Calculated properties

WC gives Sr2Mg2Pt2Si3Ge [#5] a computed VBM–CBM gap of 0.00 eV.
DFT-r2SCAN predicts that chalcopyrite ZnGeP2 (+3.38% [100]/[001] shear strain) has a computed VBM–CBM gap of 1.24 eV. In experiments on unstrained ZnGeP2 (I-42d), the band gap is 2.05 eV (experimental pseudodirect gap quoted from Landolt-Börnstein).
DSH predicts that CuPN2 [#122] (+2.4% [001] uniaxial strain) has a computed VBM–CBM gap of 4.13 eV.
DFT-HSE06 predicts that ordered Sn0.25Ge0.75 [#160] (+0.5% biaxial strain parallel to (0001)) has a computed VBM–CBM gap of 0.00 eV.
DFT-PBEsol predicts that CdZn4Se4Te [#44] (at 0.5 GPa) has a computed VBM–CBM gap of 0.65 eV.
HSE06+D3(BJ) predicts that Sb2Te [#129] has a computed VBM–CBM gap of 0.00 eV.
HISS predicts that MoTi3N4 [#47] has a computed VBM–CBM gap of 0.00 eV.
DFT-HSE06 gives SrPt4O8 [#166] a computed VBM–CBM gap of 0.00 eV.
DFT-HSE06 predicts that TaAuZn4 [P6/mmm] has a computed VBM–CBM gap of 0.00 eV.
DFT-PBEsol gives MgCdHg2Se4 [#6] (lattice fixed to that of MgCdHg2S4) (remark: doubtful: a control may not isolate what it is meant to, or may not be quite as described) a computed VBM–CBM gap of 0.72 eV.
DFT-PBEsol gives PbGe2Te3 [#8] (+1% biaxial strain parallel to (001)) a computed VBM–CBM gap of 0.44 eV.
mBEEF predicts that Ta4CuIrAl4 [#38] has a computed VBM–CBM gap of 0.00 eV.
r2SCAN+SOC predicts that BaAgAuSe2 [#67] (lattice fixed to that of BaAgAuS2) has a computed VBM–CBM gap of 0.77 eV.
DFT-HSE06 gives VCr2SiC4 [P3m1] a computed VBM–CBM gap of 0.00 eV.
rSCAN gives LaScRu [#129] a computed VBM–CBM gap of 0.00 eV.
MGGAC predicts that ScIn2AlN4 [Amm2] has a computed VBM–CBM gap of 1.84 eV.
DFT (LDA) predicts that BeCdSn2As4 [#82] has a computed VBM–CBM gap of 0.00 eV.
mBJ gives Ba2LaNbO6 [#12] (+1% [100] uniaxial strain) a computed VBM–CBM gap of 4.07 eV.
TASK gives LiRhS2 [P-3m1] (+1.5% shear strain between [0001] and [1-100]) a computed VBM–CBM gap of 1.21 eV.
DFT (LDA) gives BiO2 [#15] (uniaxially strained by -2.4% along [100], zero transverse strain) a computed VBM–CBM gap of 1.36 eV. As measured, unstrained BiO2 (monoclinic, C2/c) has an optical gap of 2.0 eV (powder, UV-Vis diffuse reflectance).
r2SCAN0 predicts that Na4ZnAs2 [#166] has a computed VBM–CBM gap of 2.09 eV.
WC predicts that Ru2Cu [#155] has a computed VBM–CBM gap of 0.00 eV.
r2SCAN0 predicts that Ga4Al2BAs7 [#160] has a computed VBM–CBM gap of 1.49 eV.
LAK predicts that BaCu2SiS3Se [#1] has a computed VBM–CBM gap of 1.73 eV.
DFT-PBEsol predicts that L12 MnNi3 [Pm-3m] (+2% uniaxial strain along [110]) has a computed VBM–CBM gap of 0.00 eV. Measurements on unstrained MnNi3 (ordered fcc, Pm-3m) find a band gap of 0 eV (metallic, no gap).
r2SCAN+rVV10 gives Tl2ICl [Amm2] (-1% biaxial strain in the (001) plane) a computed VBM–CBM gap of 2.01 eV.
DFT (LDA) predicts that PbRuTeO6 [P312] (-1% biaxial strain in the (0001) plane) has a computed VBM–CBM gap of 0.00 eV.
vdW-DF-cx gives ZrNb5 [#65] (at 7.5 GPa) a computed VBM–CBM gap of 0.00 eV.
DFT-PBEsol gives Zr4Hf4SiGe3 [#107] a computed VBM–CBM gap of 0.00 eV.
DFT-HSE06 gives VZr2CN2 [#44] a computed VBM–CBM gap of 0.00 eV.
DFT-HSE06 predicts that Mo2VSi3 [Amm2] has a computed VBM–CBM gap of 0.00 eV.
DD-PBE0 gives Ca2MgTe2S [Immm] a computed VBM–CBM gap of 2.93 eV.